tetraberyllium boride (Be4B) [P4/nmm, #129] was studied in SCAN, where its volume equals 7.8 Å³ per atom. Experimentally, it has a volume of 8.00 Å³/atom (diffraction).